Calculated properties

Within HSE06@PBE, LiNbO3 (lithium niobate) [No. 33] ((001)-plane biaxial strain: +1.2%) is found to have a calculated energy gap of 5.01 eV. Measurements on unstrained LiNbO3 (R3c) find an optical gap of 3.81 eV (powder, direct allowed Tauc fit, UV-Visible Tauc plot).
Within LDA, monoclinic cobalt monogermanide [No. 12] is found to have a calculated energy gap of 0.00 eV. When CoGe (P213) is measured, the band gap is 0 eV (metallic, no gap).
Within r²SCAN, Al2Co3Cu3 [No. 166] is found to have a calculated energy gap of 0.00 eV.
Within optB88-vdW, N3NbTi2 [No. 164] is found to have a calculated energy gap of 0.00 eV.
BaBiNa [No. 189] ((0001) in-plane biaxial strain of +2.25%, no out-of-plane cell relaxation) was studied in PBEsol, where its calculated energy gap equals 0.22 eV.
A 2D slab of Nb2PdS6 (both in-plane lattice constants changed by +2.4%) was studied in PBE, where its calculated energy gap equals 0.00 eV.
BiNaO2 [No. 194] was studied in PBE, where its calculated energy gap equals 0.38 eV.
MgGeO3 (magnesium metagermanate) [No. 148] (fixed MgSiO3 cell) was studied in PBE+D3(BJ), where its calculated energy gap equals 4.72 eV. When unstrained MgGeO3 (Pbca) is measured, the optical gap is 5.68 eV (polycrystal, 295 K, diffuse reflectance).